First-principles data

monoclinic Fe$_{4}$CoNi (space group Pm), +6.75% shear strain between [100] and [010]
functional: PBEsol
average DOS within approximately ±0.2 eV of the Fermi level: 0.952 states/eV per atom
spin polarisation near the Fermi level: -33.09 %
largest atomic spin magnetic moment: 2.514 μB
strain energy: 12.09 meV per atom
shear component of the stress tensor: 5.130 GPa

trigonal SiO$_{2}$ (space group P3$_{1}$21)
functional: LDA
remark: without LO-TO splitting
top zone-centre optical mode: 1145 cm^-1
lab value: highest zone-centre phonon 1157 cm⁻¹ (1.5 K, infrared reflectivity fit)

monoclinic W$_{2}$MoSi$_{6}$ (space group C2/m), +1% biaxial strain in the (010) plane, other dimensions held
functional: PBEsol
remark: without LO-TO splitting
top zone-centre optical mode: 428 cm^-1

monoclinic ordered In$_{0.5}$Al$_{1.5}$O$_{3}$ (space group Cm), -0.8% biaxial strain in the (001) plane
functional: PBEsol
volume per atom: 10 Å^3/atom

hcp Ru (space group P63/mmc), +1.5% biaxial strain in the (0001) plane
functional: PET-MAD-S 1.6 (machine-learned potential)
volume per atom: 14 Å^3/atom
lab value: unstrained Ru (P63/mmc): volume 13.57 Å³/atom (diffraction)

tetragonal Ba$_{2}$TiSnO$_{6}$ (space group P4/mmm), +2.4% uniaxial strain along [001], other dimensions held
functional: r2SCAN
remark: doubtful
harmonic mean of the directional hole effective masses: 1.181 mₑ

orthorhombic ordered Cd$_{0.5}$Zn$_{0.5}$Si$_{2}$O$_{5}$ (space group Amm2)
functional: PBEsol
volume per atom: 10 Å^3/atom

tetragonal SrPbSn$_{2}$O$_{6}$ (space group P4/mmm)
functional: PBE
remark: doubtful: it includes the strain energy of another functional's geometry
E$_{f}$: -1.7 eV per atom

InAlPAs (space group Pm), +3% uniaxial strain along [010]
functional: PBEsol
harmonic mean of the directional hole effective masses: 0.197 mₑ
strain energy: 5.902 meV per atom
uniaxial tensile stress (negative in compression): 2.670 GPa

t-Te, -0.75% uniaxial strain along [11-20]
functional: PBE
computed direct band gap: 0.194 eV
lab value: unstrained Te (hexagonal, P3121): band gap 0.34 eV

tetragonal ordered Zr$_{0.5}$Ti$_{0.5}$N (space group P4/mmm), +1% uniaxial strain along [001], other dimensions held
functional: PBE
lowest zone-center optical phonon frequency (negative if imaginary): 216.0 cm^-1

cubic MgHF (space group F-43m)
functional: PBEsol
harmonic mean of the directional hole effective masses: 0.836 mₑ